Calculated properties

| Formula | Space group | Functional | Result | expt. |
|---|---|---|---|---|
| TiRuPtCu | Pmmm | DFT-r2SCAN | Ti 3d contribution to N(E_F) in states per eV per Ti atom 0.45; Ru 4d contribution to N(E_F) in states per eV per Ru atom 1.24; Pt 5d contribution to N(E_F) in states per eV per Pt atom 0.44; Cu 3d contribution to N(E_F) in states per eV per Cu atom 0.30 | - |
| CdNaSe | P-1, no. 2 | r2SCAN+rVV10 | density of states effective mass for electrons 0.75 m0; CB effective density of states at 300 K 1.6e+19 per cm³; gap to the next-higher conduction band 0.97 eV; m_h 0.60 m0; DOS effective mass m*_DOS (holes) 1.6 m0; effective density of states in the valence band at 300 K 4.9e+19 per cm³ | - |
| Sc6Co2Pd | Immm | DFT-r2SCAN | d(log moment)/d(log volume) 6.67; modulus of hydrostatic compression 81.7 GPa | - |
| Mo₂TaV₆ | C2/m, no. 12 | DFT-r2SCAN | mean atomic volume 14.3 Å³ per atom | - |
| Br₆Na₂TlY | R3, no. 146 | r2SCAN+rVV10 | average electron effective mass 3.00 m0 | - |
| Li2Nd2Ge3 | Cmcm | DFT-r2SCAN | mean atomic volume 20.6 Å³ per atom | volume = 20.30 Å³/atom (200 K, diffraction) |
| SnTi₂ | Pnma, no. 62 | DFT-r2SCAN | mean atomic volume 18.5 Å³ per atom | SnTi2 (P63/mmc): volume = 17.81 Å³/atom (diffraction) |
| VPd3Pt3 | P63/m | DFT-r2SCAN | rigidity modulus 70.5 GPa; modulus of elasticity 192 GPa; Poisson ratio (ν) 0.36; D_calc 15.4 g/cm³; modulus of hydrostatic compression 232 GPa; universal anisotropy index A^U 0.27 | - |